Simulation summary

Hf2TaNbGe2 (space group #71) / SevenNet-l3i5 (machine-learned potential) / highest Γ-point phonon frequency of the simulation cell: 250.4 1/cm
CaZnSi (space group P4/nmm) / DFT-PBEsol / lowest optical-branch frequency at the BZ center (negative for an imaginary mode): 112.0 1/cm / phonon-limited basal-plane resistivity at room temperature: 35.66 uOhm cm / electron-phonon coupling constant λ: 0.255 / electron mean free path at room temperature: 8.922 nm
TiMnRhPb (space group #216) / HISS / polycrystalline P-wave velocity: 5.401 km/s / polycrystalline shear wave velocity: 3.038 km/s / Θ_D (elastic): 406.2 K
GaAl3AsSb3 (space group #160), -3% uniaxial strain along [1-100] / DFT-r2SCAN / volume per atom: 27 Å³ per atom
Pb2CdS3 (space group #71) / DFT-PBEsol (remark: doubtful: it relaxed to a cell whose proportions differ from the given one's by over 8%) / ⟨ε_∞⟩: 14.47 / n_avg (long-wavelength limit, mean over directions): 3.804
Al4P2AsSb (space group #25) / DFT-r2SCAN / cell parameter a: 4.026 Å / b lattice parameter: 8.063 Å / c lattice constant: 5.691 Å / calculated density: 3.295 g/cm^3 / avg. NN distance r_NN: 2.436 Å / minimum first-shell coordination distance d_min of As: 2.437 Å
MgZn4SSe4 (space group #160), at 4.5 GPa / DFT-r2SCAN / lowest optical-branch frequency at the BZ center (negative for an imaginary mode): 31.90 1/cm / ⟨ε_∞⟩: 5.723 / n_avg (long-wavelength limit, mean over directions): 2.392 / birefringence (n_e − n_o): -0.025
Y3Ni2O6 (space group #139) / DFT-r2SCAN / E_f: -2.8 eV/atom
Sn3Ge5 (space group P-4m2) / GFN1-xTB (tight binding) / lowest optical-branch frequency at the BZ center (negative for an imaginary mode): 29.01 1/cm
SnPtS4 (space group #164), at 2 GPa / PBEsol on HSE06 bands with spin–orbit coupling (remark: doubtful) / hole mobility along the c axis at room temperature: 51.68 cm² V⁻¹ s⁻¹
Zr2InC (space group R3m) / PET-OMAD-S (machine-learned potential) / elastic stiffness constant C44: 61.62 GPa / Poisson's ratio (Hill): 0.236 / polycrystalline P-wave velocity: 5.331 km/s / polycrystalline shear wave velocity: 3.132 km/s / Θ_D (elastic): 395.2 K
LiNbO3-type ZnGeO3, -1% uniaxial strain along [11-20] / DFT-PBEsol / lowest optical-branch frequency at the BZ center (negative for an imaginary mode): 123.9 1/cm / ⟨ε_∞⟩: 4.822 / n_avg (long-wavelength limit, mean over directions): 2.196
KTlS (space group P3m1) / MACE-MPA-0 (machine-learned potential) / E_f: -0.7 eV/atom
CoPS (space group P213) / optPBE-vdW / calculated E_g: 1.1 eV [experiment: CoPS (pyrite-type derivative, tetragonal): band gap = 0.4 eV (298 K)]
YPtAu2 (space group #123) / WC+SOC / electronic density of states near the Fermi level (within about 0.2 eV): 0.666 states/eV per atom / average electron speed at the Fermi level: 4.424 10⁵ m/s
RhPtZnGa (space group #47) / MS0 / volume per atom: 14 Å³ per atom
LiMgPtP (space group F-43m) / PET-MAD-S 1.6 (machine-learned potential) (remark: without LO-TO splitting) / maximum zone-center phonon frequency (no LO-TO splitting): 361 1/cm
BaMgRh2N2 (space group #123), on the lattice of CaMgRh2N2 / SG4 (remark: without LO-TO splitting) / maximum zone-center phonon frequency (no LO-TO splitting): 821 1/cm
Rb3BAs2 (space group C2/c), at 1.5 GPa / DFT-HSE06 / cell parameter a: 9.589 Å / b lattice parameter: 9.241 Å / c lattice constant: 9.458 Å / calculated density: 3.541 g/cm^3 / avg. NN distance r_NN: 2.556 Å / minimum first-shell coordination distance d_min of As: 1.860 Å [experiment: Rb3BAs2 (C2/c): a = 9.772, b = 9.443, c = 9.649 Å (on the paper's own axes); Rb3BAs2 (monoclinic, C2/c) at ambient pressure: density = 3.334 g/cm³ (single crystal, X-ray density)]
VB3 (space group #166), on the lattice of WB3 / DFT-HSE06 (remark: without LO-TO splitting) / maximum zone-center phonon frequency (no LO-TO splitting): 923 1/cm
Li2InGaSe4 (space group #82), +3% uniaxial strain along [001] / rev-vdW-DF2 / volume per atom: 25 Å³ per atom
VAl3 (space group Pm-3m), at 12 GPa / DFT-r2SCAN / calculated E_g: 0.0 eV [experiment: VAl3 (I4/mmm) at ambient pressure: band gap = 0 eV (metallic, no gap)]
Au3In (space group I4/mmm) / DFT-PBEsol / phonon-limited basal-plane resistivity at room temperature: 9.329 uOhm cm / phonon-limited resistivity along the c axis at room temperature: 11.35 uOhm cm / electron-phonon coupling constant λ: 0.464 / electron mean free path at room temperature: 10.43 nm
SrCaAu2As2 (space group Imm2) / DFT-PBEsol / volume per atom: 23 Å³ per atom